Simulation summary

Compound, Space group, Case, Method, WF [eV], observed
orthorhombic ordered W₀.₅Mo₀.₅, Cmmm, "(100) facet, 11.1 Å film", DFT (PBE), 4.0, -
orthorhombic FeCo, Imma, "(001) facet, 4.0 Å film", DFT (PBE), 4.8, -
tetragonal Sc₂CN, P4/mmm, "(110) facet, 6.9 Å film", DFT (r2SCAN), 4.2, -
tetragonal Al₂Ru, I4/mmm, "(110) facet, 4.5 Å film", DFT (PBE), 4.5, -
MnP-type nickel monosilicide, -, "(100) facet, 10.3 Å film", DFT-LDA, 5.0, NiSi (Pnma): work function 4.84 eV (approximate value)
1T-titanium(IV) telluride, -, "two-dimensional crystal, 3 layers", PBE+D3(BJ), 4.8, "TiTe2 (1T-CdI2 type, P-3m1): work function 5.5 eV ((001) face, very-low-energy electron diffraction)"
tetragonal AlLiSi, P4/nmm, "(001) facet, 19.9 Å film", rev-vdW-DF2, 3.4, -
cubic nickel disilicide, Fm3̄m, "(111) facet, 12.6 Å film", AM05, 4.5, NiSi2 (Fm-3m): work function 5.03 eV